| Compound | Space group | Case | experimental value | Functional | Remark | Result |
|---|---|---|---|---|---|---|
| HfZr4C2N3 | #166 | - | - | TPSS | doubtful: it includes the strain energy of another functional's geometry | formation energy from the elements -1.6 eV/atom |
| BeSiCO | #38 | - | - | PBEsol | - | directionally averaged hole effective mass (harmonic mean) 0.826 m_0; ΔE vs. I212121 order 81.41 meV/atom |
| K4NaCl5 | Immm | at 4 GPa | - | PBE | - | enthalpy relative to the I4/m phase -0.250 meV/atom |
| Ge2As2Te5 | #164 | at 2 GPa | - | GW (G0W0@PBE) | - | theoretical E_g (direct) 0.203 eV |
| W4S3Se4Te | #8 | +1.6% uniaxial strain along [010] | - | LDA | - | theoretical E_g (direct) 1.147 eV |
| WCrO6 | - | sheet, +3% biaxial strain in its plane | - | revTPSS | doubtful | ionization energy 9.1 eV |
| Th2FeN3 | #71 | - | - | PBEsol | - | cell volume per atom 14 A^3/atom |
| PdPtNi2 | #166 | - | - | r2SCAN+rVV10 | - | mean density of states in a window of roughly ±0.2 eV centred on E_F 0.633 states/eV per atom; average electron speed at the Fermi level 4.880 10⁵ m/s; electron spin polarization in an energy window around E_F -51.27 %; max. atomic spin moment m_s 0.962 μ_B |
| Li2MnCoP2 | #115 | -0.5% biaxial strain in the (001) plane | - | r2SCAN+rVV10 | - | mean density of states in a window of roughly ±0.2 eV centred on E_F 0.491 states/eV per atom; strain energy 0.436 meV/atom; average in-plane stress (σ_xx + σ_yy)/2 (tensile > 0) -1.078 GPa |
| coesite (silicon(IV) oxide) | #15 | +0.75% biaxial strain in the (001) plane | unstrained SiO2 (C2/c): volume 11.45 Å³/atom (diffraction) | PBEsol | - | cell volume per atom 12 A^3/atom |
| Mg2ZnO3 | C2/m | -3% biaxial strain in the (010) plane | - | PBEsol | - | directionally averaged hole effective mass (harmonic mean) 1.299 m_0; strain energy 20.59 meV/atom; average in-plane stress (σ_xx + σ_yy)/2 (tensile > 0) -11.71 GPa |
| HfTa2 | Fd-3m | - | - | PBEsol | - | mean density of states in a window of roughly ±0.2 eV centred on E_F 2.039 states/eV per atom |
| IrRuNi6Si8 | #6 | - | - | MACE-MPA-0 (machine-learned potential) | - | formation energy from the elements -0.5 eV/atom |
| SnSi5C6 | #156 | -2% uniaxial strain along [1-100] | - | PBEsol | - | mean transverse normal strain 0.341 % |
| Mo3Ru6Ni | #156 | - | - | r2SCAN | - | theoretical band-gap energy 0.0 eV |
| tetragonal perovskite barium metatitanate | - | - | - | PBE | - | ΔE (vs. C2221 phase) 0.46 meV/atom |